Computed values

[GGA-PBEsol] A15 Ta3Sn, uniaxial [111] strain of -1%: volume = 18 Å³/atom; vs lab value: unstrained Ta3Sn (Pm-3n): volume 18.36 Å³/atom (diffraction)
[GGA-PBEsol] Mg2GaSbN4 (Pmn21, orthorhombic): bulk modulus = 137 GPa
[r²SCAN+D3(BJ)] MoPtS2Se2 (P-6m2, hexagonal): density of states within about 0.2 eV of the Fermi level = 0.457 states/eV per atom
[PET-OMat-S (machine-learned potential)] LaSrMgIn (F-43m, cubic): volume = 33 Å³/atom
[GGA-PBEsol] RbIrSe2 (R3m, rhombohedral) (remark: doubtful): static permittivity = 12
[GGA-PBEsol] CuAuIn4 (P4/mmm): volume = 22 Å³/atom
[r²SCAN] Cu2SiS2Te (Imm2): volume = 20 Å³/atom
[r²SCAN+SOC] NbCu2Al3 (P4/mmm), on the lattice of NbPd2Al3: density of states within about 0.2 eV of the Fermi level = 0.375 states/eV per atom
[PBEsol+DMFT] Sr2FeCuO6 (R-3): largest lasting moment of a d shell in the paramagnet = 3.077 μB, largest instantaneous moment of a d shell = 3.315 μB
[r²SCAN+D3(BJ)] AsSb3Se2Te4 (R3m): volume = 30 Å³/atom
[r²SCAN] Al4Sn2TeS (I-4) (remark: doubtful): mean electron mass = 0.17 m_e
[HSE] ordered Ta1.25Nb0.75Pt (I4mm, tetragonal): computed band gap = 0.0 eV
[PET-OMat-S+D3(BJ) (machine-learned potential)] NbTe2Br2 (P-1), +4.5% biaxial strain in the (001) plane: energy relative to the unstrained cell = 28.99 meV/atom, mean in-plane stress, positive in tension = 3.388 GPa
[GGA-PBEsol] Ba2PtAl2 (R-3m): volume = 32 Å³/atom
[PBEsol+D3(BJ)] MgLu2GeO6 (R3), +1.2% biaxial strain in the (0001) plane: computed smallest direct gap = 3.994 eV
[GGA-PBEsol] Mn3BiI3 (Pm) (remark: not the ground state): energy of formation = 0.1 eV/atom